Computed values

DFT-r2SCAN run on Fe7 Zr2 (C2/m, monoclinic) finished: energy of formation = -0.11 eV per atom
r2SCAN+rVV10 run on Ca1 La2 S4 (I-42d, tetragonal) finished: energy of formation = -2.52 eV per atom
r2SCAN+rVV10 run on F1 N1 Zr1 (P2₁/c, monoclinic) finished: energy of formation = -2.89 eV per atom
DFT-r2SCAN run on B2 RhBe finished: energy of formation = -0.63 eV per atom
DFT-r2SCAN run on Hf2 Si2 Ta1 (P4/mbm, tetragonal) finished: energy of formation = -0.84 eV per atom
rev-vdW-DF2 run on Bi1 Ge1 La1 (Cmcm, orthorhombic) finished: energy of formation = -0.75 eV per atom
DFT-r2SCAN run on Ni3 Sc1 Zn9 (C2/m, monoclinic) finished: energy of formation = -0.27 eV per atom
r2SCAN+rVV10 run on Al3 Nd2 Ru1 (P6₃/mmc, hexagonal) finished: energy of formation = -0.59 eV per atom
DFT-r2SCAN run on Ge2 La3 O14 Sb1 Zn3 (P3, trigonal) finished: energy of formation = -2.44 eV per atom
DFT-PBEsol run on Ga4 Te1 (I4/m, tetragonal) finished: energy of formation = 0.04 eV per atom
r2SCANh run on Mg4VO5 (R-3m) finished: energy of formation = -2.90 eV per atom
r2SCAN+rVV10 run on In6 O12 W1 (R-3, rhombohedral) finished: energy of formation = -2.00 eV per atom
DFT-r2SCAN run on monoclinic Lu₂O₃ finished: energy of formation = -3.82 eV per atom [measured: Lu2O3 (Ia-3): formation enthalpy -1877 kJ/mol, or -3.891 eV/atom (powder, 298.15 K, assessed combustion calorimetry)]
DFT-r2SCAN run on Si4 Ti3 (Cmcm, orthorhombic) finished: energy of formation = -0.58 eV per atom
HSE06+D3 run on Ge1 I3 Li1 (Cmc2₁, orthorhombic) finished: energy of formation = -0.72 eV per atom
DFT-r2SCAN run on Bi6 O20 Sr1 V4 (P-1, triclinic) finished: energy of formation = -2.11 eV per atom
r2SCANh run on Cu2ZnSiSe4 (Pmn21) finished: energy of formation = -0.55 eV per atom
r2SCAN+rVV10 run on Th5CoSb3 (P63/mcm) finished: energy of formation = -0.79 eV per atom
DFT-r2SCAN run on Al1 Mg2 Rh3 (Cmmm, orthorhombic) finished: energy of formation = -0.76 eV per atom
DFT-r2SCAN run on P4 Se1 Y5 (Immm, orthorhombic) finished: energy of formation = -1.97 eV per atom
r2SCAN+rVV10 run on As2 Hg1 Sn2 (R-3m, rhombohedral) finished: energy of formation = -0.02 eV per atom
r2SCAN+rVV10 run on Co1 K5 O2 Se1 (P4/mmm, tetragonal) finished: energy of formation = -1.27 eV per atom
r2SCAN+rVV10 run on HfZr2N4 (Cmc21), no spin finished: energy of formation = -1.85 eV per atom
DFT-r2SCAN run on Al3 Ga2 Ti3 (Pmmm, orthorhombic) finished: energy of formation = -0.47 eV per atom